GFN1-xTB (tight binding) run on W3ReSe8 (Pmm2) finished: mean atomic volume = 18.8 A^3/atom
SevenNet-l3i5 (machine-learned potential) run on Hf5C2N3 (R-3m), -4.5% biaxial strain in the (0001) plane finished: energy relative to the unstrained structure = 76.77 meV per atom, direction-averaged in-plane stress σip (positive for tension) = -23.73 GPa
PBEsol run on tetragonal ordered Fe2Sb0.5As0.5 (P4mm), ε_biax = -1.2% in the (110) plane finished: mean atomic volume = 13.4 A^3/atom
MACE-MPA-0 (machine-learned potential) run on CoNi4Si10 (I4/m), -2% biaxial strain in the (001) plane finished: energy relative to the unstrained structure = 6.388 meV per atom, direction-averaged in-plane stress σip (positive for tension) = -3.874 GPa
PBE run on matlockite (PbFCl) (P4/nmm), at 1 GPa (remark: doubtful) finished: directionally averaged hole effective mass (harmonic mean) = 1.522 m0
PBE run on trigonal lanthanum lutetium oxide (P3m1), lattice parameters set to LaScO3 values finished: average distance from each atom to its closest neighbor = 2.265 angstrom, ⟨dNN⟩ (Lu site, 4-fold coordination) = 2.167 angstrom
PET-OMat-S (machine-learned potential) run on A15 Nb3Al (Pm-3n), +0.5% biaxial strain in the (110) plane finished: energy relative to the unstrained structure = 0.379 meV per atom, direction-averaged in-plane stress σip (positive for tension) = 0.685 GPa
MACE-MPA-0 (machine-learned potential) run on Bi (C2/m) (remark: doubtful) finished: mean atomic volume = 33.8 A^3/atom; vs expt.: Bi (R-3m): volume 34.99 Å³/atom (4 K, diffraction)
PBE run on monoclinic MoTiHf2Si2 (P2_1/m), ε_biax = +2.4% in the (010) plane finished: total magnetic moment per atom = 0.00 Bohr magnetons per atom
HSE06@PBE run on trigonal Al2LuLaO6 (P-3m1) finished: calculated lowest direct bandgap = 5.499 eV
PBEsol run on cubic BaSb2 (Pa-3) finished: mean atomic volume = 44.0 A^3/atom; vs expt.: BaSb2 (P21/m): volume 34.73 Å³/atom (293 K, diffraction)
PBE run on trigonal ordered W0.5Mo0.5N (P3m1) (remark: doubtful: it includes the strain energy of another functional's geometry) finished: E_f = -0.29 eV atom⁻¹